First-principles data

Compound; Space group; System; observed; Functional; Remark; Mean atomic volume [Å³/atom]
Fe9Co5Ni2; P4/mmm; -2.4% uniaxial strain along [100]; -; MEAM (force field); -; 11.6
half-Heusler NiZnSb; -; under uniaxial strain of +1% in the [111] direction; -; PET-MAD-S 1.6 (machine-learned potential); -; 17.1
InBAs2; R3m; -; -; DFT (r2SCAN); -; 20.8
BiAsN2F2; C2/c; -; -; PET-MAD-S 1.6+D3(BJ) (machine-learned potential); -; 15.2
Pt2NiCuAl5; P3m1; under 4.5 GPa pressure; -; MS2; -; 15.6
Sc5In2GaN8; Cm; -0.75% uniaxial strain along [100]; -; DFT-PBEsol; -; 11.3
E-phase TiNiSi; -; (001) in-plane biaxial strain of +1%; unstrained TiNiSi (Pnma): volume = 13.19 Å³/atom (diffraction); DFT (LDA); -; 12.6
HfZrNbTe6; P3m1; -; -; PBE+D3(BJ); -; 27.0
ordered Ga0.75Al0.25As; Pm; (001) in-plane biaxial strain of -1%; -; DFT-PBEsol; -; 22.6
ordered TiSi0.75Ge0.25; Fmmm; -; -; DFT (r2SCAN); -; 14.8
SnO2; C2221; -; SnO2 (P42/mnm): volume = 11.92 Å³/atom (diffraction); PET-OMat-S (machine-learned potential); -; 23.2
half-Heusler YPtBi; -; (111) in-plane biaxial strain of -4.5%; -; revPBE; -; 24.7
Fe3Co2Ni; P4/mmm; (001) in-plane biaxial strain of +3%; -; DFT-PBE; -; 11.7
Ba2Mn2Bi2O; P63/mmc; -; volume = 28.68 Å³/atom (diffraction); DFT-PBEsol; not the ground state; 27.5
K4ZnBiAs; R3m; (10-10) in-plane biaxial strain of +0.5%; -; DFT (r2SCAN); -; 40.9
GaAl2Sb3; Imm2; -; -; PET-OMAD-S (machine-learned potential); -; 28.9
Mg2ZnO3; P-6m2; (0001) in-plane biaxial strain of -1%; -; PET-OMAD-S (machine-learned potential); -; 11.0
Hg2SeTe; P3m1; -; -; Stillinger-Weber (force field); -; 30.8
KAgO; F-43m; -; KAgO (I-4m2): volume = 22.34 Å³/atom (diffraction); SevenNet-0 (machine-learned potential); -; 19.4
beta-Si3N4; -; (10-10) in-plane biaxial strain of +1%; unstrained Si3N4 (P63/m): volume = 10.39 Å³/atom (200 K, diffraction); DFT-PBE; -; 10.8
MgCdPbGeO6; R3; -; -; DFT-PBEsol; -; 11.6
altaite (PbTe); -; -; volume = 33.61 Å³/atom (298 K, diffraction); DFT (LDA); -; 32.6
WC-type NbN; P-6m2; at 5 GPa; NbN (P-6m2) at ambient pressure: volume = 10.44 Å³/atom (diffraction); DFT-PBE; -; 10.8
NiTa5Sb9; P4/n; -; -; DFT-PBE; -; 21.2